Calculated properties

Pb₂HfTiO₆ (Imm2), at 8 GPa; PBEsol; lattice constant a: 5.298 Å; lattice constant b: 5.271 Å; lattice constant c: 9.444 Å; density: 9.278 g/cm³; mean distance to the nearest neighbour: 2.021 Å; shortest distance from O to its first shell of neighbours: 1.844 Å
RbNaCdO₂ (C2/m); HSE06; lattice constant a: 12.59 Å; lattice constant b: 3.783 Å; lattice constant c: 9.173 Å; density: 4.657 g/cm³; mean distance to the nearest neighbour: 2.359 Å; β of the conventional cell: 124.4 °
MgHg3SeTe3 (R3m); r2SCAN; lattice constant a: 4.572 Å; lattice constant c: 44.49 Å; density: 6.729 g/cm³; mean distance to the nearest neighbour: 2.765 Å
CV₂ (P3̄m1), -2.4% uniaxial strain along [11-20]; r2SCAN; lattice constant a: 2.878 Å; lattice constant c: 4.519 Å; density: 5.935 g/cm³; mean distance to the nearest neighbour: 2.001 Å; shortest distance from V to its first shell of neighbours: 2.001 Å; longest distance from V to its first shell of neighbours: 2.030 Å [lab value: unstrained CV2 (Mo2C type, P-3m1): a = 2.9, c = 4.587 Å, density 5.75 g/cm³ (x-ray)]
LaAgZn₂ (R3̄m); r2SCAN; lattice constant a: 4.454 Å; lattice constant c: 15.27 Å; density: 7.169 g/cm³; mean distance to the nearest neighbour: 2.782 Å
Sn2Ge5Si (P3m1), +1.5% uniaxial strain along [0001]; r2SCAN; lattice constant a: 4.144 Å; lattice constant c: 13.83 Å; density: 5.075 g/cm³; mean distance to the nearest neighbour: 2.503 Å; shortest distance from Sn to its first shell of neighbours: 2.571 Å; longest distance from Sn to its first shell of neighbours: 2.696 Å
orthorhombic tridymite (SiO2) (C2221), -2% uniaxial strain along [001]; HSE06; lattice constant a: 4.988 Å; lattice constant b: 8.907 Å; lattice constant c: 8.181 Å; density: 2.196 g/cm³; mean distance to the nearest neighbour: 1.604 Å; shortest distance from O to its first shell of neighbours: 1.599 Å [lab value: SiO2 (C2221): a = 5.034, b = 8.755, c = 8.212 Å (diffraction, on the paper's own axes); unstrained SiO2 (α-tridymite, C2221): density 2.26 g/cm³ (natural mineral)]
cesium bisulfide (P2₁/m); r2SCAN; lattice constant a: 4.894 Å; lattice constant b: 5.379 Å; lattice constant c: 7.263 Å; density: 2.951 g/cm³; mean distance to the nearest neighbour: 1.970 Å; β of the conventional cell: 102.3 °
Y2ZnIn (P4/mmm), -1.2% uniaxial strain along [001]; r2SCAN; lattice constant a: 3.651 Å; lattice constant c: 7.328 Å; density: 6.088 g/cm³; mean distance to the nearest neighbour: 3.131 Å; shortest distance from Y to its first shell of neighbours: 3.094 Å; longest distance from Y to its first shell of neighbours: 3.916 Å
KLaTe₂ (R3m); r2SCAN; lattice constant a: 4.678 Å; lattice constant c: 25.21 Å; density: 4.518 g/cm³; mean distance to the nearest neighbour: 3.328 Å
ZnSiPSb (Cc), +1.5% biaxial strain in the (001) plane; r2SCAN; lattice constant a: 8.218 Å; lattice constant b: 8.223 Å; lattice constant c: 6.772 Å; density: 4.420 g/cm³; mean distance to the nearest neighbour: 2.383 Å; shortest distance from Si to its first shell of neighbours: 2.287 Å
Rb2CrF5 (P4/mmm), +3% biaxial strain in the (001) plane; HSE06; lattice constant a: 6.513 Å; lattice constant c: 3.863 Å; density: 3.222 g/cm³; mean distance to the nearest neighbour: 2.187 Å; shortest distance from F to its first shell of neighbours: 1.900 Å; longest distance from F to its first shell of neighbours: 1.932 Å
YVOSe₂ (C2/m), at 5 GPa; r2SCAN; lattice constant a: 11.44 Å; lattice constant b: 3.642 Å; lattice constant c: 8.237 Å; density: 6.082 g/cm³; mean distance to the nearest neighbour: 2.301 Å; shortest distance from V to its first shell of neighbours: 1.983 Å
HfSn₂PtS₈ (C2/m), +3% biaxial strain in the (100) plane; HSE06; lattice constant a: 12.37 Å; lattice constant b: 7.607 Å; lattice constant c: 7.339 Å; density: 5.105 g/cm³; mean distance to the nearest neighbour: 2.455 Å; shortest distance from Sn to its first shell of neighbours: 2.543 Å
Ga₄PAs₂Sb (I4̄); HSE06; lattice constant a: 5.742 Å; lattice constant c: 11.47 Å; density: 5.104 g/cm³; mean distance to the nearest neighbour: 2.445 Å; mean distance from Ga to its 4 nearest neighbours: 2.488 Å
InGaB₂N₄ (I4̄2m), at 3 GPa; r2SCAN; lattice constant a: 4.069 Å; lattice constant c: 8.807 Å; density: 5.971 g/cm³; mean distance to the nearest neighbour: 1.743 Å; shortest distance from In to its first shell of neighbours: 2.059 Å; longest distance from In to its first shell of neighbours: 2.059 Å